DFT results

## alpha-Ti
PET-MAD-S 1.6 (machine-learned potential) results
remark: without LO-TO splitting
highest Γ-point phonon frequency: 191 cm^-1

## orthorhombic WTi (Cmmm)
PET-OMat-S (machine-learned potential) results
remark: without LO-TO splitting
highest Γ-point phonon frequency: 211 cm^-1

## Sn2Bi2Se5 (Cm)
PET-OMat-S (machine-learned potential) results
remark: without LO-TO splitting
highest Γ-point phonon frequency: 152 cm^-1

## SrMnO3 (P63/mmc), on the lattice of BaMnO3
r2SCAN meta-GGA results
remark: without LO-TO splitting
highest Γ-point phonon frequency: 674 cm^-1
expt.: unstrained SrMnO3 (Pm-3m): highest zone-centre phonon = 508 cm⁻¹ (polycrystal, 95.8% dense, 80 K, Raman)

## vacancy-ordered double perovskite PdCs2Br6
r2SCAN meta-GGA results
remark: without LO-TO splitting
highest Γ-point phonon frequency: 245 cm^-1
expt.: highest zone-centre phonon = 255 cm⁻¹ (powder, far-infrared ATR peak)

## Co6PtNi (P4/mmm)
EAM (force field) results
remark: without LO-TO splitting
highest Γ-point phonon frequency: 303 cm^-1

## monoclinic SnCoAg2 (Pm)
MACE-MPA-0 (machine-learned potential) results
remark: without LO-TO splitting
highest Γ-point phonon frequency: 177 cm^-1

## CaSO4 (F-43m), -1% uniaxial strain along [111]
RPBE results
remark: without LO-TO splitting
highest Γ-point phonon frequency: 1059 cm^-1
expt.: unstrained CaSO4 (Cmcm): highest zone-centre phonon = 1160 cm⁻¹ (Raman)

## tetragonal ordered InP0.5As0.5 (P-4m2)
PBE+rVV10L results
remark: without LO-TO splitting
highest Γ-point phonon frequency: 285 cm^-1

## tetragonal Nb2MnO6 (P42/mnm)
SevenNet-l3i5 (machine-learned potential) results
remark: without LO-TO splitting
highest Γ-point phonon frequency: 820 cm^-1

## beta-GaCo, +1.6% uniaxial strain along [111]
PET-MAD-S 1.6 (machine-learned potential) results
remark: without LO-TO splitting
highest Γ-point phonon frequency: 248 cm^-1

## Fe6CoPd5 (P4/mmm)
MACE-MPA-0 (machine-learned potential) results
remark: without LO-TO splitting
highest Γ-point phonon frequency: 225 cm^-1

## hexagonal NbNaS2 (P63/mmc), -1.2% biaxial strain in the (10-10) plane
DFT (PBE) results
remark: without LO-TO splitting
highest Γ-point phonon frequency: 411 cm^-1

## SnO2 (R32)
PBE+D3 results
remark: without LO-TO splitting
highest Γ-point phonon frequency: 783 cm^-1
expt.: SnO2 (rutile, P42/mnm): highest zone-centre phonon = 782 cm⁻¹ (single crystal, B2g)

## rhombohedral Al3LuO6 (R3)
r2SCAN meta-GGA results
remark: without LO-TO splitting
highest Γ-point phonon frequency: 752 cm^-1

## trigonal Zn2Cd4S3Se3 (P3m1)
Stillinger-Weber (force field) results
remark: without LO-TO splitting
highest Γ-point phonon frequency: 421 cm^-1

## beta-quartz SiO2, +0.5% uniaxial strain along [0001]
non-SCC DFTB (tight binding) results
remark: without LO-TO splitting
highest Γ-point phonon frequency: 1211 cm^-1
expt.: unstrained SiO2 (rutile (stishovite), P42/mnm): highest zone-centre phonon = 967 cm⁻¹ (Raman scattering)

## Te-I, +1% biaxial strain in the (0001) plane
PBE+D3(BJ) results
remark: without LO-TO splitting
highest Γ-point phonon frequency: 127 cm^-1
expt.: unstrained Te (P3221): highest zone-centre phonon = 141 cm⁻¹ (Raman at room temperature)

## tetragonal MnNbC (I-4m2)
PET-OMat-S (machine-learned potential) results
remark: without LO-TO splitting
highest Γ-point phonon frequency: 768 cm^-1

## rhombohedral ordered PbS0.5Se0.5 (R-3m), -1% uniaxial strain along [1-100]
PET-MAD-S 1.6 (machine-learned potential) results
remark: without LO-TO splitting
highest Γ-point phonon frequency: 189 cm^-1

## cubic LiInRbKCl6 (F-43m)
PET-OMat-S (machine-learned potential) results
remark: without LO-TO splitting
highest Γ-point phonon frequency: 279 cm^-1

## tetragonal AlHfC2 (P4/mmm)
PET-OMat-S (machine-learned potential) results
remark: without LO-TO splitting
highest Γ-point phonon frequency: 688 cm^-1

## PtTaS4, two-dimensional crystal, +4.5% biaxial strain in its plane
r2SCAN meta-GGA results
remark: without LO-TO splitting
highest Γ-point phonon frequency: 326 cm^-1

## RbLi4La (P6/mmm), -1% uniaxial strain along [0001]
DFT (PBEsol) results
remark: without LO-TO splitting
highest Γ-point phonon frequency: 310 cm^-1

## cubic ordered Al0.75In0.25N (Pm-3m), -3% uniaxial strain along [110], other dimensions held
DFT-LDA results
remark: without LO-TO splitting
highest Γ-point phonon frequency: 812 cm^-1

## rhombohedral Cd2AsBr (R-3m)
MACE-MPA-0 (machine-learned potential) results
remark: without LO-TO splitting
highest Γ-point phonon frequency: 127 cm^-1

## hexagonal Cs3ClBr2 (P-6m2)
PET-MAD-S 1.6 (machine-learned potential) results
remark: without LO-TO splitting
highest Γ-point phonon frequency: 129 cm^-1

## orthorhombic TiHfSrSnO6 (Pmm2)
DFT (PBEsol) results
remark: without LO-TO splitting
highest Γ-point phonon frequency: 788 cm^-1

## rhombohedral Zr3Na2Cl8 (R3m)
PET-MAD-S 1.6 (machine-learned potential) results
remark: without LO-TO splitting
highest Γ-point phonon frequency: 296 cm^-1

## rhombohedral ordered Hf0.5Zr0.5N (R3m)
DFT (PBEsol) results
remark: without LO-TO splitting
highest Γ-point phonon frequency: 539 cm^-1

## MoSe2, two-dimensional crystal, +2% uniaxial strain in its plane, at right angles to a shortest lattice vector
optB86b-vdW results
remark: without LO-TO splitting
highest Γ-point phonon frequency: 345 cm^-1

## monoclinic Al4NbTi (P2)
PET-MAD-S 1.6 (machine-learned potential) results
remark: without LO-TO splitting
highest Γ-point phonon frequency: 354 cm^-1